Crystal, Symmetry, System, measured, Functional, Calculated VBM–CBM gap [eV]
YAlCO, P6_3mc, "(11-20) surface, film thickness 5.1 Å", -, BEEF-vdW, 0.71
FeCo3Ga4, P4/mmm, -, -, BEEF-vdW, 0.00
Ge3Se2O4, P1, -, -, r2SCAN, 1.79
In2AsSb, P4/nmm, -, "InAs0.50Sb0.50 (alloy, zinc blende, F-43m): band gap 0.11 eV (film, 5 K, magneto-infrared transmission)", HISS, 0.00
CaMgSbI, R-3m, -, -, HSE06+D3, 2.07
Co5InAl4, P4/mmm, -, -, BEEF-vdW, 0.00
V4Rh5, I4/mmm, -, -, HSE12, 0.00
TaMo3C2N2, P-6m2, -, -, optB88-vdW, 0.00
α-vanadium pentoxide, Pmmn, -, band gap 2.34 eV, r2SCAN+D3(BJ), 2.11
Cs2AgAuTe2, P-6m2, -, -, HSE06, 0.23
MgCdHgS3, -, "slab model of the (010) surface, ~8 Å thick ({100} of the parent tetragonal lattice), outermost S replaced by Se", -, WC, 1.47
Ta2RuPt, C2/m, "(001) surface, film thickness 4.8 Å", -, PBEsol, 0.00
SrScPt2Zn, I-4m2, "(100) surface, film thickness 10.4 Å", -, r2SCAN+SOC, 0.00
Sc4AgZn5, P4/mmm, "(110) surface, 4.6 Å film", -, r2SCAN, 0.00
GaAl2As3, Pmn2_1, "(100) surface, film thickness 12.1 Å", -, MS2, 1.28
SrAu2P, I-4m2, "(100) surface, film thickness 4.3 Å", -, BEEF-vdW, 0.00
MgCdZnTe3, -, "slab model of the (010) surface, thickness: approx. 9 Å, indexing: ordered cell", -, HSE06, 2.82
MgInGa4O8, F-43m, -, -, HSE06, 0.00
Bi2Sb3GaTe9, Cm, -, -, PBEsol+D3, 0.00
Ti3N, R-3c, "(10-10) surface, film thickness 5.9 Å", -, HSE06, 0.00
ordered TiMoSe3.5Te0.5, Pm, -, -, HSE06, 0.00
NiCu5, P-3m1, -, -, HSE12s, 0.00
BaY2O2, I4/mmm, -, -, HSE06, 0.00
MgZn2Te3, C222_1, "(110) surface, film thickness 17.7 Å", -, HISS, 2.93
Mn2CoS3O3, Cm, -, -, HSE12s, 0.00
V2MnPd8, -, "slab model of the (100) surface, ca. 13 Å thick, in the ordered crystal's own setting, outermost Pd sites occupied by Au", -, HSE12s, 0.00
Sc3CoZn2, P4/mmm, "(110) surface, film thickness 4.5 Å", -, HISS, 0.00
RhClI2, C2/m, -, -, HSE06+D3, 2.02
Ti2Nb3N5, I4/mmm, "(110) surface, film thickness 8.6 Å", -, PBEsol, 0.00
Pd2In3, C2/m, -, -, optPBE-vdW, 0.00
BaMg3, Fm-3m, -, -, N12-SX, 0.00
Cr4Ni, Fmmm, -, -, r2SCAN, 0.00